Calculated properties

According to DFT (PBEsol), K$_2$CaH$_4$ in I4/mmm (remark: without LO-TO splitting) has a top optical phonon of 1267 cm-1.
At the r2SCAN+rVV10 level, Se$_2$S in P1 (-2.4% (001) biaxial strain) (remark: doubtful) shows a hole mass (harmonic mean over directions) of 0.767 m_e.
According to evGW0@r2SCAN, Zn$_3$S$_2$Se in P6$_3$mc has a theoretical band gap of 3.23 eV.
According to MACE-MPA-0 (machine-learned potential), Fe2Si in P-3m1 (-1% biaxial strain in the (0001) plane) has a volume of 10.8 Å³/atom.
According to rev-vdW-DF2, MnSe in P$\bar{3}$m1 (-1% (0001) biaxial strain) has an onset of strong absorption (10 per μm) of 1.286 eV, a reflectance at 589 nm of 33.81 %, a refractive index at 589 nm of 3.326, an extinction coefficient at 589 nm of 1.176, a refractive index at 193 nm of 1.755 and an extinction coefficient at 193 nm of 1.521. Measurements on unstrained MnSe (Fm-3m) find a refractive index of 3.12 (at 589 nm).
According to r2SCAN meta-GGA, ordered Cd$_{0.25}$Mg$_{0.5}$Zn$_{0.25}$S in P3m1 has a mean electron mass of 0.24 m_e.
At the RPA@PBEsol level, MnFe$_2$Co in I4/mmm (remark: doubtful: it includes the strain energy of another functional's geometry) shows an energy of formation of 0.09 eV/atom.
At the rVV10 level, C$_4$N$_5$Se$_3$ in P$\bar{1}$ (-2% (001) biaxial strain) (remark: doubtful: the average over energy may be far from the value at the Fermi level itself, and can even change the other way) shows a density of states within about 0.4 eV of the Fermi level of 0.181 states/eV per atom.
According to r2SCAN meta-GGA, Li$_2$SrSe$_2$ in P$\bar{3}$m1 has a hole mass (harmonic mean over directions) of 0.571 m_e, a shear modulus (Hill average) of 28.03 GPa, a Young's modulus (Hill average) of 67.88 GPa, an elastic constant C11 of 72.95 GPa and an elastic constant C12 of 18.18 GPa.
According to TM, NbCo$_2$Pt in Fm$\bar{3}$m has an energy of formation of -0.15 eV/atom.
At the rVV10 level, C$_{28}$H$_{18}$N$_6$ in P$\bar{1}$ (1.5 GPa) shows a volume of 9.0 Å³/atom. In the lab, C28H18N6 (P-1) at ambient pressure shows a volume of 10.11 Å³/atom (273 K, diffraction).
At the PET-OMAD-S+D3(BJ) (machine-learned potential) level, Ba$_4$PTe$_2$Br in I4/mmm shows a shear modulus (Hill average) of 17.96 GPa, a Young's modulus (Hill average) of 45.59 GPa, an elastic constant C11 of 90.97 GPa, an elastic constant C12 of 6.09 GPa, an elastic constant C13 of 8.58 GPa and an elastic constant C33 of 69.91 GPa.
According to MACE-MPA-0 (machine-learned potential), RbYbSe2 in R-3m (+0.5% biaxial strain in the (0001) plane) (remark: doubtful: it relaxed to a cell whose proportions differ from the given one's by over 8%) has a volume of 33.3 Å³/atom.
According to r2SCAN meta-GGA, Ba$_3$WO$_6$ in Fm$\bar{3}$m (15 GPa) has a mean electron mass of 0.65 m_e.
At the MACE-MPA-0 (machine-learned potential) level, InScBi in P4/nmm shows a lowest optical phonon at the zone centre (negative if imaginary) of 42.73 cm⁻¹.
According to DFT-LDA, calcite-type InBO$_3$ in R$\bar{3}$c (uniaxially strained by -1% along [1$\bar{1}$00]) (remark: doubtful) has a hole mass (harmonic mean over directions) of 1.427 m_e.